r²SCAN run on B2 TiRu (space group Pm-3m) finished: resistivity at 300 K = 5.3 μΩ cm
PET-OMAD-S (machine-learned potential) run on tetragonal Rb2IF (space group P4/mmm) finished: volume = 39.3 Å³ per atom
LDA run on tetragonal CrCaSe4 (space group I41/amd) finished: density of states within about 0.4 eV of the Fermi level = 0.394 states/eV per atom
PBEsol run on wurtzite gallium nitride (space group P63mc), uniaxial [0001] strain of -1% finished: lowest optical phonon at the zone centre (negative if imaginary) = 138.4 cm⁻¹, mean lattice thermal conductivity at 300 K = 228.6 W/(m K), lattice thermal conductivity across the c axis at 300 K = 228.2 W/(m K), lattice thermal conductivity along the c axis at 300 K = 229.3 W/(m K), mean lattice thermal conductivity at 300 K with a single isotope of each element = 310.7 W/(m K) [experiment: GaN (P63mc): thermal conductivity = 2 W/(cm K) (single crystal, 1e+18 carriers per cm³, in the basal plane, 298 K, n-type, laser flash); unstrained GaN (P63mc): thermal conductivity = 200 W/(m K) (along c); unstrained GaN (wurtzite, P63mc): thermal conductivity = 2 W/(cm K)]
PBEsol on HSE06 bands+SOC run on cubic zinc selenide, uniaxial [111] strain of +2% finished: electron mobility at 300 K (mean over directions) = 773.0 cm²/(V s), electron mobility at 300 K (along the stress) = 791.5 cm²/(V s), electron mobility at 300 K (across the stress, on average) = 763.7 cm²/(V s), hole mobility at 300 K (mean over directions) = 94.40 cm²/(V s), hole mobility at 300 K (along the stress) = 44.42 cm²/(V s), hole mobility at 300 K (across the stress, on average) = 119.4 cm²/(V s) [experiment: unstrained ZnSe (F-43m): hole mobility = 28 cm²/(V s) (298 K); unstrained ZnSe (zincblende, F-43m): electron mobility = 530 cm²/(V s) (298 K)]
PBEsol run on rock-salt lanthanum monotelluride (space group Fm-3m) (remark: without LO-TO splitting) finished: top optical phonon = 156 cm⁻¹
r²SCAN run on δ-TiH2 (space group Fm-3m), at 3 GPa finished: lattice constant a = 4.381 Å, density = 3.941 g/cm³, mean distance to the nearest neighbour = 1.897 Å, shortest distance from Ti to its first shell of neighbours = 1.897 Å, longest distance from Ti to its first shell of neighbours = 1.897 Å, change in volume = -1.932 % [experiment: TiH2 (Fm-3m) at ambient pressure: a = 4.465 Å (diffraction); TiH2 (fcc, Fm-3m) at ambient pressure: density = 3.752 g/cm³]
r²SCAN run on hexagonal WC (space group P-6m2), at 7.5 GPa finished: lowest optical phonon at the zone centre (negative if imaginary) = 593.3 cm⁻¹, resistivity from phonons at 300 K (in the basal plane) = 11.66 μΩ cm, resistivity from phonons at 300 K (along c) = 11.53 μΩ cm, electron-phonon coupling constant λ = 0.154, electrons' mean free path at 300 K = 26.76 nm [experiment: WC (P-6m2) at ambient pressure: resistivity = 19.2 μΩ cm (printed as conductivity); WC (WC type, P-6m2) at ambient pressure: resistivity = 19.2 μΩ cm]